DFT results

Task: estimate the r²SCAN+rVV10 result for the barium platinum telluride BaPtTe (P2₁3).
Answer: mean atomic volume 29.9 Å³ per atom

Q: What does r²SCAN+U give for hexagonal RbMnCl3 (P63/mmc)?
A: The mean atomic volume is 26.6 Å³ per atom.

Q: What does GGA-PBE give for barium hexafluoroiridate(IV) (R3̄m)?
A: The mean atomic volume is 15.5 Å³ per atom.
Experiment gives BaIrF6 (R-3) a volume of 14.38 Å³/atom (293 K, diffraction).

Task: estimate the strained cells' stresses (r²SCAN+rVV10) result for BiB3O3S3 (R3) (temperature: 300, carriers: electrons, doping: 19).
Answer: longitudinal modulus used as AMSET input 40 GPa

Task: estimate the r2SCAN meta-GGA result for the sodium calcium actinium sulfide Na₃Ca₂Ac₃S₈ (R3̄m).
Answer: mean atomic volume 26.4 Å³ per atom

Q: What does GGA-PBE give for intermetallic SmRh₂ (Fd3̄m)?
A: The G-modulus is 58 GPa and the tensile modulus is 153 GPa.

Q: What does r2SCAN meta-GGA give for V7Rh (Im-3m)?
A: The calculated E_gap is 0.00 eV.

Task: estimate the HSE06 hybrid DFT result for the potassium lithium telluride KLiTe (F4̄3m).
Answer: calculated E_gap 3.44 eV

Q: What does r2SCAN meta-GGA give for B₅PSe₂S₂ (P3m1)?
A: The total magnetic moment per atom is 0.00 μ_B/atom.

Task: estimate the r2SCAN meta-GGA result for K₂Se₂S (Cmc2₁) (non-spin-polarized).
Answer: mean atomic volume 30.3 Å³ per atom

Task: estimate the HSE06 hybrid DFT result for boron oxide (Fmm2).
Answer: mean atomic volume 12.1 Å³ per atom
Experimentally, B2O3 (P3121) has a volume of 9.05 Å³/atom (diffraction).

Q: What does r²SCAN+U give for the thallium cobalt fluoride TlCoF₆ (I4/m)?
A: The heat of formation is -2.03 eV per atom.